We ran SOGGA11 on CuRhIrTi (Pmmm) and found that its cell volume per atom is 14.1 Å^3/atom.
When L21 AlCo2Ta (-1.5% strain applied along the [110] axis) is calculated with DFT-PBEsol, the cell volume per atom is 12.7 Å^3/atom.
We ran MACE-MPA-0 (machine-learned potential) on hexagonal vanadium diboride and found that its cell volume per atom is 7.8 Å^3/atom. As measured, it has a volume of 7.93 Å³/atom (295 K, diffraction).
We ran DFT-PBEsol on W3Te (Pm-3n) and found that its cell volume per atom is 16.8 Å^3/atom.
When GaMgBa (P4/nmm) is calculated with MACE-MPA-0 (machine-learned potential), the cell volume per atom is 31.7 Å^3/atom.
When MnRuAl (P4/nmm) is calculated with DFT-HSE06, the cell volume per atom is 12.3 Å^3/atom.
We ran optB88-vdW on Ca2KCsSb2 (P4mm) and found that its cell volume per atom is 41.3 Å^3/atom.
When Sn2Li3NaO6 (P1) is calculated with DFT-r2SCAN, the cell volume per atom is 12.5 Å^3/atom.
We ran vdW-DF on CuLa3N3 (P4/mmm) and found that its cell volume per atom is 18.7 Å^3/atom.
When LuYH4S4Cl2 (Pm) is calculated with BEEF-vdW, the cell volume per atom is 19.4 Å^3/atom.
We ran MACE-MPA-0 (machine-learned potential) on LaInS2 (Pmma) and found that its cell volume per atom is 26.2 Å^3/atom.
We ran PET-MAD-S 1.6 (machine-learned potential) on Li2RbAs (Fm-3m) and found that its cell volume per atom is 21.8 Å^3/atom.
We ran AM05 on LiAgTe (F-43m) and found that its cell volume per atom is 23.2 Å^3/atom.
We ran optPBE-vdW on InZr4Sc (Cmmm) and found that its cell volume per atom is 23.1 Å^3/atom.
We ran LAK on WSiGe (P3_212) and found that its cell volume per atom is 14.4 Å^3/atom.
When Na3SH (Pm-3m) is calculated with SCAN+rVV10, the cell volume per atom is 16.6 Å^3/atom.
When Ca2SiSe5 (Cm) is calculated with MS-B86bl, the cell volume per atom is 27.8 Å^3/atom.
We ran DFT-HSE06 on BiNb2Cs3O9 (P-3m1) and found that its cell volume per atom is 14.3 Å^3/atom.
We ran DFT (LDA) on PVO4 (I4_1/amd) and found that its cell volume per atom is 9.5 Å^3/atom. Experiment gives PVO4 (Cmcm) a volume of 10.65 Å³/atom (diffraction).
We ran DFT-r2SCAN on Ga3AlBa4O10 (Fmm2) and found that its cell volume per atom is 14.9 Å^3/atom.
We ran PET-OMat-S (machine-learned potential) on Al3NiMo2 (R-3m) and found that its cell volume per atom is 14.0 Å^3/atom.
When CuTi2As4 (P-4m2) is calculated with MACE-MPA-0 (machine-learned potential), the cell volume per atom is 16.8 Å^3/atom.
We ran DFT (LDA) on Ga4S4TeSe (Imm2) and found that its cell volume per atom is 24.1 Å^3/atom.
When YZr2Ni2 (I4/mmm) is calculated with DFT-r2SCAN, the cell volume per atom is 20.0 Å^3/atom.